* Zr2Pt2GeSi (space group R3m, #160), Au substituting for Pt (next to 1 Ge, 3 Si and 4 Zr), 1 out of 8: DFT (PBE) lattice constant a 4.372 Å, lattice constant c 21.41 Å, mean distance from the doped site to its 8 nearest neighbours 2.717 Å, change in volume per atom 0.782 %
* WMoS2Se2 (space group P-6m2, #187), biaxially strained by -1.5% in the ordered crystal's own (0001) plane: PBE+D3(BJ) lattice constant a 3.163 Å, lattice constant c 12.52 Å
* L12 MgAg3 (space group Pm-3m), (111) surface, 4.7 Å film: DFT-LDA density of states within about 0.2 eV of the Fermi level 0.345 states/eV per atom
* GeSb2Se2Te2 (space group R3m): rev-vdW-DF2 lattice constant a 4.147 Å, lattice constant c 40.12 Å, density 6.081 g/cm³, mean distance to the nearest neighbour 2.884 Å, mean spacing of the layers 13.37 Å
* Fe2VN3 (space group P3m1, #156): MACE-MPA-0 (machine-learned potential) lowest optical phonon at the zone centre (negative if imaginary) 67.95 cm⁻¹
* HfNb2VO8 (space group Pmmm, #47): DFT (PBEsol) density 6.538 g/cm³, mean distance to the nearest neighbour 2.012 Å, lattice constant a 3.052 Å, lattice constant b 6.669 Å, lattice constant c 6.779 Å, mean distance from V to its 6 nearest neighbours 2.039 Å
* PbCdS2 (space group P4/mmm, #123): DFT (PBE) calculated band gap 0.00 eV
* W3Ge2Si4 (space group Fmm2), neutral Si vacancy (next to 2 Ge, 3 Si and 5 W), 27-atom cell, from the pure elements: PET-OMAD-S (machine-learned potential) defect formation energy 2.09 eV
* B2 IrAl (space group Pm-3m, #221), Cd substituting for Al, 1 out of 16: SCAN density of states within about 0.4 eV of the Fermi level 0.159 states/eV per atom
* TiHfCN (space group P4/mmm), under +0.5% of biaxial strain in the (001) plane (on the ordered crystal's own axes): DFT (PBE) density of states within about 0.4 eV of the Fermi level 0.293 states/eV per atom
* Zr3Cu3PdSi2 (space group P-62m): SevenNet-l3i5 (machine-learned potential) shear modulus (Hill average) 49.15 GPa, Young's modulus (Hill average) 130.3 GPa, elastic constant C11 168.8 GPa, elastic constant C12 79.92 GPa, elastic constant C13 115.2 GPa, elastic constant C33 181.4 GPa
* Sr2ZrTiO6 (space group Fm-3m): MACE-MPA-0 (machine-learned potential) (remark: doubtful: the cell and its end members may not have kept one structure) energy of mixing from SrTiO3 and SrZrO3 in the Pm-3m structure 4.362 meV/atom
* In2GaP3 (space group Imm2), (010) surface, 18.2 Å film: DFT (PBEsol) ionization energy 5.07 eV
* BeCdSn2P4 (space group I-4, #82): DFT (PBE) (remark: doubtful) static permittivity 14.7
* cubic ruthenium ditelluride(001), 6.4-Å-thick slab: DFT (PBEsol) mean distance to the nearest neighbour 2.572 Å, distance between the film's outermost nuclei 4.757 Å, shortest distance between two atoms 2.561 Å
* MnCoP (space group Pnma), (010) surface, 5.1 Å film: r2SCAN meta-GGA net moment 1.35 μB/atom
* HfZrTi4N6 (space group C2/m), neutral N vacancy (next to 1 Hf, 3 Ti and 2 Zr), 24-atom cell: r²SCAN+SOC density of states within about 0.4 eV of the Fermi level 0.387 states/eV per atom
* NiCu(11-20) (space group P-6m2, #187), 7.4-Å-thick slab: DFT (PBEsol) work function 4.59 eV
* Hf3Si3N8 (space group R3, #146), neutral Hf vacancy, 28-atom simulation cell: DFT (PBEsol) calculated widest gap near the Fermi level 2.166 eV
* WMo3S8 (space group Pmm2), neutral S vacancy (site 1 of 4), 24-atom cell: PBE0@PBE calculated widest gap near the Fermi level 1.406 eV, calculated gap between filled and empty levels 1.406 eV
* InAl2Sb3 (space group P3m1, #156), neutral In self-interstitial, supercell size: 36 atoms, reference: pure elements: AM05 (remark: doubtful: it includes the strain energy of another functional's geometry) defect formation energy 1.82 eV
* TaNb2N3 (space group P-62m, #189): DFT (PBE) energy of formation -1.12 eV/atom
* MoReS4 (space group C2/m, #12), 2D sheet, 1 monolayer: PBE+D3(BJ) work function 4.47 eV
* In3GaSe4 (space group Pm, #6), 2D sheet, 1 monolayer: SevenNet-0+D3(BJ) (machine-learned potential) cleavage energy 0.29 J/m2
* Mn3Ge(111) (space group Pm-3m, #221), 8.3-Å-thick slab: PET-OMat-S (machine-learned potential) surface energy 1.68 J/m2
* Fe2As (diiron arsenide) (space group P4/nmm, #129), (001) face, 17.3-Å-thick slab: r2SCAN meta-GGA (remark: doubtful) work function 4.14 eV
* Hf2Nb4B2C3 (space group C2, #5): DFT (PBE) energy of formation -0.70 eV/atom
* C15 ZrV2 (space group Fd-3m), neutral Zr vacancy, 24-atom cell: RPBE density of states within about 0.4 eV of the Fermi level 1.472 states/eV per atom
* NiFe (space group R-3m, #166): EAM (force field) volume 11.3 Å³/atom; vs experiment: NiFe (P4/mmm): volume 11.49 Å³/atom (diffraction)
* AlGaSb2 (space group P-4m2): rSCAN (remark: doubtful: it includes the strain energy of another functional's geometry) energy of mixing from GaSb and AlSb in the F-43m structure 2.976 meV/atom
* KCdSb (space group P4/nmm, #129), In substituting for Cd, 1 out of 8: DFT (PBE) (remark: doubtful: it includes the strain energy of another functional's geometry) substitution energy 0.20 eV
* InAs (indium arsenide), film, in (10-10) orientation,, slab thickness of about 8 Å: HSE06@PBE electron affinity 3.98 eV